## ScCoRhSi2 (I-4m2)
SevenNet-l3i5 (machine-learned potential) results
G_Hill: 50.39 GPa
modulus of elasticity (Hill average): 136.5 GPa
C11: 208.2 GPa
C12: 130.8 GPa
C13: 121.1 GPa
C33: 243.7 GPa

## Zr2FeHg (P4/mmm)
PET-OMat-S (machine-learned potential) results
G_Hill: 22.41 GPa
modulus of elasticity (Hill average): 62.62 GPa
C11: 148.9 GPa
C12: 76.60 GPa
C13: 81.50 GPa
C33: 136.2 GPa

## rock salt calcium telluride (Fm-3m)
r2SCAN meta-GGA results
G_Hill: 26.44 GPa
modulus of elasticity (Hill average): 65.06 GPa
C11: 91.02 GPa
C12: 14.85 GPa
C44: 20.63 GPa
highest Γ-point phonon frequency of the simulation cell: 169.1 cm^-1

## BaMgTe2 (R-3m)
PET-MAD-S 1.6 (machine-learned potential) results
G_Hill: 19.89 GPa
modulus of elasticity (Hill average): 51.36 GPa
C11: 63.08 GPa
C12: 30.97 GPa
C13: 27.67 GPa
C33: 70.48 GPa

## MgPt2Zn3 (P6/mmm)
PET-OMat-S (machine-learned potential) results
G_Hill: 28.39 GPa
modulus of elasticity (Hill average): 78.45 GPa
C11: 120.7 GPa
C12: 96.13 GPa
C13: 86.81 GPa
C33: 254.6 GPa

## Cd2Zn5Se7 (R3m)
PET-MAD-S 1.6 (machine-learned potential) results
G_Hill: 23.62 GPa
modulus of elasticity (Hill average): 62.11 GPa
C11: 87.42 GPa
C12: 40.69 GPa
C13: 34.59 GPa
C33: 109.9 GPa

## AgZn2InSe4 (I-42m)
DFT (PBEsol) results
G_Hill: 20.40 GPa
modulus of elasticity (Hill average): 54.92 GPa
C11: 75.13 GPa
C12: 50.40 GPa
C13: 51.44 GPa

## TiAgGa (P4/nmm)
PET-MAD-S 1.6 (machine-learned potential) results
G_Hill: 39.77 GPa
modulus of elasticity (Hill average): 105.4 GPa
C11: 165.5 GPa
C12: 46.58 GPa
C13: 87.63 GPa
C33: 128.7 GPa

## Y5AsSb4 (I4/mmm)
MACE-MPA-0 (machine-learned potential) results
G_Hill: 37.55 GPa
modulus of elasticity (Hill average): 93.34 GPa
C11: 107.5 GPa
C12: 53.38 GPa
C13: 20.13 GPa
C33: 142.8 GPa

## NaGaI4 (I-4)
MACE-MPA-0 (machine-learned potential) results
G_Hill: 1.56 GPa
modulus of elasticity (Hill average): 4.04 GPa
C11: 3.41 GPa
C12: 2.21 GPa
C13: 3.63 GPa
C33: 9.04 GPa

## Rh3Hg2Sb (P-3m1)
SevenNet-l3i5 (machine-learned potential) results
remark: doubtful: the cell is unstable against strain in DFT
G_Hill: 16.22 GPa
modulus of elasticity (Hill average): 47.13 GPa
C11: 205.6 GPa
C12: 159.3 GPa
C13: 134.4 GPa
C33: 241.8 GPa

## Ba2SnS3 (P-3m1)
PET-OMAD-S (machine-learned potential) results
G_Hill: 23.96 GPa
modulus of elasticity (Hill average): 61.89 GPa
C11: 79.48 GPa
C12: 29.58 GPa
C13: 39.93 GPa
C33: 67.74 GPa

## Cd2ZnSe2Te (P3m1)
Stillinger-Weber (force field) results
G_Hill: 27.99 GPa
modulus of elasticity (Hill average): 71.62 GPa
C11: 91.15 GPa
C12: 34.52 GPa
C13: 33.57 GPa
C33: 101.7 GPa

## MgSr2Al7 (P-4m2)
DFT (PBEsol) results
G_Hill: 38.66 GPa
modulus of elasticity (Hill average): 93.77 GPa
C11: 95.28 GPa
C12: 29.60 GPa
C13: 30.14 GPa
C33: 122.2 GPa

## YGaN2 (P3m1), same cell size and shape as YAlN2
PET-OMat-S (machine-learned potential) results
G_Hill: 25.51 GPa
modulus of elasticity (Hill average): 71.99 GPa
C11: 181.3 GPa
C12: 98.18 GPa
C13: 115.0 GPa
C33: 199.0 GPa

## RuCu (Pmma)
HSE06 hybrid DFT results
G_Hill: 74.98 GPa
modulus of elasticity (Hill average): 200.4 GPa
VRH Poisson's ratio: 0.337
polycrystalline longitudinal sound velocity: 5.345 km s⁻¹
transverse elastic wave velocity in the polycrystal: 2.653 km s⁻¹
θD from the mean sound velocity: 378.7 K

## MoVS2Se2 (P3m1)
HSE06+D3(BJ) results
G_Hill: 46.71 GPa
modulus of elasticity (Hill average): 113.6 GPa
C11: 212.7 GPa
C12: 56.75 GPa
C13: 14.25 GPa
C33: 82.35 GPa

## RbK2H3 (Immm)
PET-MAD-S 1.6 (machine-learned potential) results
G_Hill: 6.04 GPa
modulus of elasticity (Hill average): 15.46 GPa
VRH Poisson's ratio: 0.280
polycrystalline longitudinal sound velocity: 3.280 km s⁻¹
transverse elastic wave velocity in the polycrystal: 1.812 km s⁻¹
θD from the mean sound velocity: 205.4 K

## Y2Sc2AlN5 (Immm)
DFT (PBEsol) results
G_Hill: 124.8 GPa
modulus of elasticity (Hill average): 307.1 GPa
VRH Poisson's ratio: 0.230
polycrystalline longitudinal sound velocity: 8.419 km s⁻¹
transverse elastic wave velocity in the polycrystal: 4.987 km s⁻¹

## YPdAs (P63mc)
MACE-MPA-0 (machine-learned potential) results
G_Hill: 40.02 GPa
modulus of elasticity (Hill average): 106.4 GPa
C11: 191.8 GPa
C12: 123.6 GPa
C13: 64.51 GPa
C33: 114.3 GPa

## SrRh3Ga2 (P6/mmm)
PET-OMat-S (machine-learned potential) results
G_Hill: 58.17 GPa
modulus of elasticity (Hill average): 149.6 GPa
C11: 170.4 GPa
C12: 67.71 GPa
C13: 89.06 GPa
C33: 238.6 GPa

## ZnHgS2 (P3m1)
DFT-LDA results
G_Hill: 23.03 GPa
modulus of elasticity (Hill average): 62.45 GPa
C11: 96.91 GPa
C12: 54.76 GPa
C13: 53.73 GPa

## SrMgIn4Pd2 (Immm)
SevenNet-0 (machine-learned potential) results
G_Hill: 12.90 GPa
modulus of elasticity (Hill average): 35.90 GPa
highest Γ-point phonon frequency of the simulation cell: 277.4 cm^-1
ΔE_mix vs. Immm SrMg5Pd2 and Immm SrIn5Pd2: -53.94 meV atom⁻¹
VRH Poisson's ratio: 0.392
polycrystalline longitudinal sound velocity: 3.249 km s⁻¹

## Sc2SbSe (P4/mmm)
MACE-MPA-0 (machine-learned potential) results
G_Hill: 42.12 GPa
modulus of elasticity (Hill average): 104.0 GPa
C11: 114.1 GPa
C12: 64.95 GPa
C13: 15.61 GPa
C33: 168.7 GPa

## Sr4SeSBr4 (C2/m)
PET-MAD-S 1.6+D3(BJ) (machine-learned potential) results
G_Hill: 13.20 GPa
modulus of elasticity (Hill average): 33.30 GPa
highest Γ-point phonon frequency of the simulation cell: 217.8 cm^-1
ΔE_mix vs. R-3m Sr2SeBr2 and R-3m Sr2SBr2: 2.664 meV atom⁻¹
VRH Poisson's ratio: 0.262

## Ga7PAs5Sb (R3m)
DFT (PBEsol) results
G_Hill: 40.04 GPa
modulus of elasticity (Hill average): 100.2 GPa
C11: 125.8 GPa
C12: 42.07 GPa
C13: 32.80 GPa
C33: 137.2 GPa

## Cu2HgSnSe2Te2 (Fmm2)
SevenNet-0 (machine-learned potential) results
G_Hill: 9.34 GPa
modulus of elasticity (Hill average): 26.22 GPa
VRH Poisson's ratio: 0.404
polycrystalline longitudinal sound velocity: 3.040 km s⁻¹
transverse elastic wave velocity in the polycrystal: 1.220 km s⁻¹
θD from the mean sound velocity: 134.8 K

## Li4ZrS4 (I-42m)
PET-OMAD-S+D3(BJ) (machine-learned potential) results
G_Hill: 13.32 GPa
modulus of elasticity (Hill average): 34.90 GPa
C11: 70.60 GPa
C12: 18.87 GPa
C13: 24.50 GPa
C33: 27.93 GPa

## Ag2ZnSiTe4 (I-4)
PET-OMat-S (machine-learned potential) results
G_Hill: 15.90 GPa
modulus of elasticity (Hill average): 42.27 GPa
C11: 56.74 GPa
C12: 35.08 GPa
C13: 34.56 GPa
C33: 50.19 GPa

## CaPtSi (P4/nmm)
MACE-MPA-0 (machine-learned potential) results
G_Hill: 26.27 GPa
modulus of elasticity (Hill average): 70.35 GPa
C11: 121.5 GPa
C12: 18.62 GPa
C13: 67.81 GPa
C33: 128.7 GPa

## Be4SO3 (P-43m)
AM05 results
G_Hill: 112.8 GPa
modulus of elasticity (Hill average): 275.3 GPa
highest Γ-point phonon frequency of the simulation cell: 939.7 cm^-1
ΔE_mix vs. F-43m BeS and F-43m BeO: 267.9 meV atom⁻¹
VRH Poisson's ratio: 0.220
polycrystalline longitudinal sound velocity: 10.59 km s⁻¹

## zinc blende gallium antimonide, under 2 GPa pressure
PET-OMAD-S (machine-learned potential) results
G_Hill: 26.17 GPa
modulus of elasticity (Hill average): 68.15 GPa
C11: 79.55 GPa
C12: 46.24 GPa
C44: 35.44 GPa
VRH Poisson's ratio: 0.302
measured: GaSb (F-43m) at ambient pressure: shear modulus 34.2 GPa (isotropic average of measured elastic constants), C11 88.39 GPa (298 K, ultrasonic wave velocities), C12 40.4 GPa (single crystal, 298 K, adiabatic), C44 43.16 GPa (single crystal, 298 K), Poisson's ratio 0.248 (isotropic average of measured elastic constants); GaSb (zincblende, F-43m) at ambient pressure: Young's modulus 88 GPa (isotropic polycrystal average)